compound	space group	observed	functional	result
tetragonal ScK2F5	P4/mmm	-	SG4	ΔE_f -3.30 eV per atom
β-gallium monoselenide	-	band gap 2.0 eV	HSE06+D3	calculated VBM–CBM gap 1.95 eV
NaSrP	F-43m	-	PET-MAD-S 1.6 (machine-learned potential)	ΔE_f -0.98 eV per atom
cubic potassium hexaiodotellurate(IV)	Fm-3m	-	AM05	ΔE_f -0.97 eV per atom